- D019 LaAl₃: r2SCAN formation energy per atom -0.48 eV/atom [measured: formation enthalpy -176 kJ/mol (powder, direct calorimetry)]
- CsAg₅Te₃ [P4₂/mnm]: HSE06, corrected for spin-orbit coupling formation energy per atom -0.41 eV/atom
- GdAg₂ [I4/mmm]: BEEF-vdW spin moment of gadolinium 6.97 μ_B
- CdCl2-type CoCl₂: PBE+D3 (remark: D3 may have made this false) formation energy per atom -0.69 eV/atom [measured: formation enthalpy -313 kJ/mol (298 K, assessed thermochemical data)]